We ran PET-OMat-S (machine-learned potential) on Lu3S2 (R-3m) and found that its average volume per atom is 22.1 Å³ per atom.
We ran HSE on MgScMoO4 (Imma) and found that its average volume per atom is 11.3 Å³ per atom.
We ran r²SCAN on La3Y3Li3Mg2Al (Imm2) and found that its average volume per atom is 28.3 Å³ per atom.
When Zr3AgZn2 (P4mm) is calculated with GGA-PBEsol, the average volume per atom is 18.5 Å³ per atom.
We ran r²SCAN on AlAs$_{2}$In$_{3}$P$_{2}$ (P3m1) and found that its average volume per atom is 25.7 Å³ per atom.
We ran PET-OMat-S+D3(BJ) (machine-learned potential) on In2Al2P3As (R3m) and found that its average volume per atom is 23.4 Å³ per atom.
When K3Sc3Se2STe3 (Cm) (-0.8% uniaxial strain along [100]) is calculated with r2SCAN+SOC, the average volume per atom is 28.5 Å³ per atom.
Experimentally, La2MgO6Ti (P21/c) has a volume of 12.10 Å³/atom (diffraction). When La$_{2}$MgO$_{6}$Ti (R$\bar{3}$) is calculated with r²SCAN, the average volume per atom is 12.1 Å³ per atom.
When 3R-MoSe$_{2}$ is calculated with GFN1-xTB (tight binding) (remark: doubtful: it relaxed to a cell whose proportions differ from the given one's by over 8%), the average volume per atom is 20.2 Å³ per atom.
We ran r²SCAN on Sn3Pb2Si3 (Amm2) (at 3 GPa) and found that its average volume per atom is 28.8 Å³ per atom.
We ran GGA-PBEsol on Ge$_{3}$Pd$_{5}$Pt (Amm2) and found that its average volume per atom is 14.8 Å³ per atom.
We ran r²SCAN on AsCaInO (P6$_{3}$mc) and found that its average volume per atom is 21.3 Å³ per atom.
When ordered Sn$_{0.5}$Si$_{0.125}$Ge$_{0.375}$ (Cm) (-0.5% uniaxial strain along [001]) is calculated with r2SCAN+rVV10, the average volume per atom is 27.9 Å³ per atom.
We ran PET-MAD-S 1.6+D3(BJ) (machine-learned potential) on cubic F$_{6}$MgZr and found that its average volume per atom is 15.8 Å³ per atom.
Experimentally, BaO3Zr (Pm-3m) has a volume of 14.73 Å³/atom (diffraction). We ran MACE-MPA-0+D3(BJ) (machine-learned potential) on BaO$_{3}$Zr (R$\bar{3}$c) and found that its average volume per atom is 15.2 Å³ per atom.
We ran GGA-PBEsol on Al$_{3}$GaN$_{3}$P (Amm2) and found that its average volume per atom is 12.7 Å³ per atom.
When Ag$_{4}$Au$_{2}$NbS$_{8}$Ta (P$\bar{4}$m2) (-3% biaxial strain in the (001) plane) is calculated with GGA-PBEsol, the average volume per atom is 24.6 Å³ per atom.
When FH$_{2}$Na$_{3}$ (Immm) (at 1.5 GPa) is calculated with HSEsol+SOC, the average volume per atom is 12.4 Å³ per atom.
When Pt$_{3}$V$_{2}$Zn (P4/mmm) (+0.75% uniaxial strain along [001]) is calculated with SevenNet-l3i5 (machine-learned potential), the average volume per atom is 14.4 Å³ per atom.
When Nb$_{4}$Rh$_{4}$SbSn$_{3}$ (P$\bar{4}$3m) is calculated with PET-OMat-S (machine-learned potential), the average volume per atom is 19.9 Å³ per atom.
We ran rVV10 on TiHfCAs (P-6m2) and found that its average volume per atom is 15.0 Å³ per atom.
We ran r²SCAN on Al$_{5}$RuTi$_{2}$ (Cmmm) and found that its average volume per atom is 15.0 Å³ per atom.
We ran r²SCAN on Ca$_{3}$GaO (Pm$\bar{3}$m) (+1.6% biaxial strain in the (001) plane) (remark: doubtful: the k-mesh, or the interpolation on it, may be too coarse) and found that its average volume per atom is 22.1 Å³ per atom.
We ran GGA-PBEsol on PdPt$_{3}$Sc$_{4}$Zn$_{2}$ (Cm) and found that its average volume per atom is 17.6 Å³ per atom.